Computed values

formula & symmetry & system & functional & remark & result & lab value \\
\hline
GeIr3 & Pm-3m & in the unit cell of Ni3Ge & rVV10 & - & C44 375.1 GPa; Poisson's ratio (Voigt–Reuss–Hill average) 0.350; isotropic aggregate VP 6.989 km/s; transverse elastic wave velocity in the polycrystal 3.356 km/s; ΘD (elastic) 495.4 K & - \\
MgS2Sc & R-3m & - & HSE12s & - & ΘD (elastic) 553.1 K & - \\
AgHfZn6 & P4/mmm & - & DFT (r2SCAN) & - & density 9.150 g/cm³; average nearest-neighbor distance ⟨dNN⟩ 2.719 Å; cell length a 4.151 Å; length of lattice vector c 7.146 Å; ⟨dNN⟩ (Hf site, 12-fold coordination) 2.831 Å & - \\
MoP & P63/mmc & - & BEEF-vdW & - & average volume per atom 14.6 A^3/atom & MoP (P-6m2): volume 14.35 Å³/atom (diffraction) \\
Ta3W13 & Amm2 & +1% [010] uniaxial strain & EAM (force field) & - & elastic strain energy 1.820 meV/atom; uniaxial stress (tension positive) 3.613 GPa & - \\
Pd2PuSi2 & I4/mmm & - & MACE-MPA-0 (machine-learned potential) & - & formation energy -0.78 eV atom⁻¹ & - \\
TeAsCl & C2/m & - & r2SCAN+D3(BJ) & - & average volume per atom 26.7 A^3/atom & - \\
Pb2SeSnTe2 & Immm & - & PET-OMat-S (machine-learned potential) & - & B0 42 GPa & - \\
Ag5Co2Ru3 & R-3m & - & DFT (r2SCAN) & - & electronic density of states near the Fermi level (within about 0.2 eV) 0.712 states/eV per atom; spin polarisation near the Fermi level -66.95 %; largest single-site spin moment (m_max) 2.095 μ_B & - \\
aluminum monoselenide & Fm-3m & in the unit cell of InSe & rev-vdW-DF2 & - & electronic density of states near the Fermi level (within about 0.2 eV) 0.572 states/eV per atom; mean carrier speed at the Fermi energy 7.067 10⁵ m/s & - \\
F6IrZn & P-31c & - & DFT (PBEsol) & - & B0 43 GPa & - \\
Cr2Cu12Mo & I4/m & - & DFT (PBEsol) & - & formation energy 0.22 eV atom⁻¹ & - \\
Al4AsInPSb3 & Cm & - & hybrid DFT (HSE06) & - & calculated bandgap 1.40 eV & - \\
Cu4Ga2NbSc & P4/mmm & - & DFT (PBEsol) & - & density 7.738 g/cm³; average nearest-neighbor distance ⟨dNN⟩ 2.605 Å; cell length a 4.207 Å; length of lattice vector c 6.444 Å; ⟨dNN⟩ (Nb site, 14-fold coordination) 2.881 Å & - \\
Ru2Se6Sr & P-31m & - & PET-OMAD-S (machine-learned potential) & - & G_Hill 31.04 GPa; Hill Young's modulus EH 82.25 GPa; C11 132.8 GPa; C12 88.46 GPa; C13 45.92 GPa; C33 101.0 GPa & - \\
anatase (titanium dioxide) & - & -2% (001) biaxial strain & B3LYP & - & calculated bandgap 4.23 eV & unstrained TiO2 (I41/amd): band gap 3.4 eV \\
Ru2Ta3 & R-3m & in the unit cell of Mo3Ru2 & DFT (LDA) & - & calculated bandgap 0.00 eV & - \\
GePdSm & Cmcm & - & DFT (PBEsol) & - & formation energy -0.84 eV atom⁻¹ & - \\
tantalum pentoxide & C2/m & +0.8% [001] uniaxial strain & hybrid DFT (HSE06) & - & effective mass of electrons 0.72 m0 & - \\
magnesium acetylide & P4_2/mnm & -1.5% (100) biaxial strain & hybrid DFT (HSE06) & - & calculated bandgap 3.74 eV & - \\
Ag3Cl5 & C2/m & - & PET-OMat-S (machine-learned potential) & doubtful: it relaxed to a cell whose proportions differ from the given one's by over 8% & G_Hill 6.35 GPa; Hill Young's modulus EH 16.34 GPa; Poisson's ratio (Voigt–Reuss–Hill average) 0.287; isotropic aggregate VP 2.348 km/s; transverse elastic wave velocity in the polycrystal 1.284 km/s; ΘD (elastic) 142.1 K & - \\
MnFe3Co3Ni & P4mm & - & DFT (PBEsol) & - & density 8.538 g/cm³; average nearest-neighbor distance ⟨dNN⟩ 2.426 Å; cell length a 2.819 Å; length of lattice vector c 11.21 Å; ⟨dNN⟩ (Co site, 12-fold coordination) 2.554 Å & - \\
GeMn7 & Fm-3m & - & DFT (PBEsol) & doubtful & C44 154.7 GPa; largest single-site spin moment (m_max) 1.759 μ_B; Poisson's ratio (Voigt–Reuss–Hill average) 0.332 & - \\
CoFe10Ni & P-1 & - & HISS & - & magnetization M 2.61 Bohr magnetons per atom & - \\